Calculated properties

Calculations on the (111) Mn3AuN surface in Pm-3m with r²SCAN yield a surface formation energy of 1.86 J m⁻². Calculations on TaOsIrSi in P63mc with r²SCAN yield a density of 16.03 g/cm3, a formation energy ΔE_cp relative to the most competing phases of 154 meV/atom, a cohesive energy (E_coh) of 7.47 eV atom⁻¹ and a total density of states (TDOS) at E_F of 0.65 per eV per atom. Experimentally, Sc2Sb (P4/nmm) has a volume of 23.09 Å³/atom (293 K, diffraction). With r2SCAN+rVV10, we obtain for Sc2Sb in I4/mmm an atomic volume of 23.2 Å³/atom. With r²SCAN, we obtain for U2VC3 in R-3m a formation enthalpy of -0.33 eV atom⁻¹. With r2SCAN+rVV10, we obtain for CsRb2Bi in Fm-3m an atomic volume of 45.0 Å³/atom. With r2SCAN+U, we obtain for Rb3V5O14 in P31m a density of 3.50 g/cm3 and a formation energy ΔE_cp relative to the most competing phases of -15 meV/atom. Calculations on LaNi2Al3 in Cmcm with r²SCAN yield a calculated band-gap energy of 0.00 eV. With GW (G0W0 from HSE06), we obtain for K2Ba3S6 in Pmm2 (start: HSE06) a calculated band-gap energy of 3.63 eV. With r2SCAN+D4, harmonic, we obtain for AsTeS in Pba2 a lowest zone-centre optical mode frequency calculated with r2SCAN (negative if imaginary) of -11 cm^-1, a r2SCAN frequency of the highest-lying Γ phonon before the LO-TO correction of 370 cm^-1, a lowest r2SCAN vibrational frequency among modes that double the unit cell (negative for an imaginary mode) of -7 cm^-1, a phonon ω_min (r2SCAN, negative if imaginary, else 0) of -11 cm^-1 and a max. phonon freq. (r2SCAN) of 377 cm^-1. Calculations on AcNbO4 in I41/a with r2SCAN+rVV10 yield a density of 7.03 g/cm3, a formation energy ΔE_cp relative to the most competing phases of -99 meV/atom and a cohesive energy (E_coh) of 7.13 eV atom⁻¹. Calculations on TlNdS2 in R-3m with HSE (remark: 4f levels left out) yield a calculated band-gap energy of 2.27 eV. Calculations on KAuF4 in I4/mcm with DD-r2SCANH with spin-orbit coupling yield a calculated band-gap energy of 7.79 eV. With r²SCAN, we obtain for MgBe2H6 in Ibam a magnetic moment of 0.00 μ_B/atom. Calculations on Y2MnO4(AsO4) in I-4m2 with r2SCAN+U yield a formation enthalpy of -2.62 eV atom⁻¹. With r²SCAN, we obtain for LiRh3B in Pm-3m an atomic volume of 13.2 Å³/atom. With LDA against the same mixture, we obtain for Cu2MgO4 in Fd-3m (compare: mixture) a LDA energy relative to the mixture of competing phases of 144 meV/atom. With a study of an altermagnet's splitting in HSE06 (with r2SCAN's k-mesh correction), we obtain for Ca2MnSbO6 in P21/c (remark: from a coarse k-mesh) an average altermagnetic spin splitting (HSE06) of 0.015 eV. With DD-r2SCANH with spin-orbit coupling, we obtain for La2PoI4 in C2/m a DD-r²SCANH E_g(min. direct) − E_g(fundamental) of 0.19 eV. Calculations on Si(BO3)Cl in P-3 with r2SCAN+rVV10 yield a magnetic moment of 0.00 μ_B/atom. With RPBE against the same structure, we obtain for WTe2 in R-3m (compare: structure) a relative energy ΔE_RPBE with respect to the trial's reported lower-energy structure of 30 meV/atom. When LiNbO3 (R3c) is measured, the optical gap is 3.8 eV (single crystal, approximate, absorption edge at 330 nm). With HSE, we obtain for LiNbO3 in P42/mnm a calculated band-gap energy of 2.94 eV. Calculations on LiAsO2 in P2/c with HSE yield a calculated direct band gap of 5.34 eV. With r2SCAN+U, we obtain for TaMoO4 in P-421m an atomic volume of 12.0 Å³/atom. Calculations on CrVMoO7 in P-1 with GGA-PBE yield a maximum on-site magnetic moment of 2.16 μ_B, a magnetization of 0.00 T and an energy change from FM to the most stable non-FM ordering of -24 meV per magnetic atom.